DFT-PBE gives P substituting for Te (site 5 of 6) in a sheet of InSb3Te6 (8.33% P) (remark: doubtful) a work function of 4.9 eV. AM05 predicts that a (110) surface slab of ScAu$_2$In intermetallic (approximately 7 Å thick) has a work function of 4.0 eV. DFT-PBE predicts that Ti substituting for V in VCoSi [F-43m] (25% Ti) has a lattice constant a of 5.454 Å, a mean distance from the doped site to its 4 nearest neighbours of 2.411 Å and a change in volume per atom of 2.058 %. PET-OMat-S (machine-learned potential) predicts that a Vac$_\text{Te}^{×}$ center (site 2 of 4) in hexagonal ordered W$_{0.25}$Mo$_{0.75}$Te$_2$ [P$\bar{6}$m2] (36-atom cell, μ$_i$ = μ$_i$(pure element)) (remark: doubtful: it includes the strain energy of another functional's geometry) has a formation energy of 2.2 eV. DFT-PBE predicts that a F$_\text{O}$ center (6-fold site) in hexagonal La$_2$O$_3$ [P$\bar{3}$m1] ((0001)-oriented, in-plane biaxial strain of +1%, 1 of 18 sites doped) (remark: doubtful) has a net spin moment of the cell of 0.378 μB and a largest spin moment on one atom of 0.021 μB. DFT (LDA) predicts that a (11$\bar{2}$0)-oriented surface of hexagonal SrGaAl intermetallic [P$\bar{6}$m2] (8.7 Å thick) (remark: doubtful: it includes the strain energy of another functional's geometry) has a surface energy of 1.2 J/m2. PBE+D3(BJ) predicts that Al substituting for Zn in ZnSnPAs [Pmm2] (1 in 8) (remark: doubtful: it includes the strain energy of another functional's geometry) has a substitution energy of -0.2 eV. PET-OMat-S (machine-learned potential) gives a neutral Sn-on-Mg antisite in Mg4SnSiO8 [F-43m] (28-atom cell, from the pure elements) a formation energy of 5.1 eV. DFT-PBE predicts that monoclinic ordered NiGe$_{0.5}$Si$_{0.5}$ [P2$_1$/m] has a volume of 13 Å³/atom. PET-MAD-S 1.6 (machine-learned potential) gives a (10$\bar{1}$0)-oriented surface of hexagonal Sc$_2$In intermetallic [P6$_3$/mmc] (17.3 Å thick) a surface energy of 1.4 J/m2. As measured, CuInSe2 (chalcopyrite, I-42d) has an electron affinity of 4.7 eV. DFT-PBEsol gives the alpha-CuInSe$_2$(1 1 0) surface (4.1 Å thick) an electron affinity of 4.0 eV. DFT-r2SCAN gives a C$_\text{N}$ center (site 3 of 5) in orthorhombic ordered Sc$_{0.75}$In$_{0.25}$N [Pmmm] (sublattice concentration 1/16) (remark: doubtful: the moment doesn't fit the electron count, so bands are partly filled on this k-mesh) a net spin moment of the cell of 0.753 μB and a largest spin moment on one atom of 0.216 μB. DFT-PBEsol gives a Vac$_\text{O}^{×}$ center (next to 2 Ge) in hexagonal Cs$_2$Ge$_3$O$_9$Ti [P6$_3$/m] (30-atom supercell) a theoretical widest gap near the Fermi level of 2.389 eV and a theoretical gap between filled and empty levels of 2.389 eV. DFT (LDA) gives the trigonal Al$_4$N$_3$P(11$\bar{2}$0) surface [P3m1] (6.5 Å thick) an ionization potential of 5.0 eV. DFT-r2SCAN predicts that orthorhombic NbZrTiN$_3$ (niobium zirconium titanium nitride) [Fmm2] has a volume of 11 Å³/atom. r2SCAN+rVV10 predicts that an As$_\text{W}^{×}$ center in monoclinic ordered W$_{0.5}$Mo$_{0.5}$PAs [Cm] (36-atom cell, μ$_i$ = μ$_i$(pure element)) (remark: doubtful: it includes the strain energy of another functional's geometry) has a formation energy of 3.4 eV. DFT-r2SCAN gives the (11-20) surface of TiSiC2 [P3m1] (6.4 Å film) an ionization potential of 4.4 eV. As measured, In2O3 (Ia-3) has an electron affinity of 4.5 eV. DFT-PBEsol gives the (110) surface of In2O3 [C2/m] (12.7 Å film) an electron affinity of 5.1 eV. DFT (LDA) predicts that the trigonal AlAs$_2$Ga$_2$P(11$\bar{2}$0) surface [P3m1] (5.9 Å thick) has an electron affinity of 5.1 eV. DFT-PBE predicts that orthorhombic ordered W$_{0.75}$Mo$_{0.25}$O$_3$ [Pmm2] has a theoretical widest gap near the Fermi level of 0.363 eV and a theoretical gap between filled and empty levels of 0.363 eV. HSE06@PBE predicts that the orthorhombic ordered In$_{0.5}$Ga$_{0.5}$N(1 0 0) surface [Pmn2$_1$] (6.8 Å thick) has an ionization potential of 6.3 eV. r2SCAN+D3(BJ) gives a Bi$_\text{S}$ center (site 1 of 4) in monoclinic NbMoS$_4$ (niobium molybdenum sulfide) [Cm] (sublattice concentration 1/24) a substitution energy of 2.0 eV. DFT-PBEsol gives the (11-20) surface of Zn5S2Se2Te [R3m] (4.0 Å film) a surface energy of 0.3 J/m2. Measurements on GeS0.25Se0.75 (alloy, Pnma) find a band gap of 1.27 eV (nanostructure, diffuse reflectance). HSEsol gives monoclinic ordered GeS$_{0.25}$Se$_{0.75}$ [Pm] a theoretical widest gap near the Fermi level of 1.460 eV and a theoretical gap between filled and empty levels of 1.460 eV.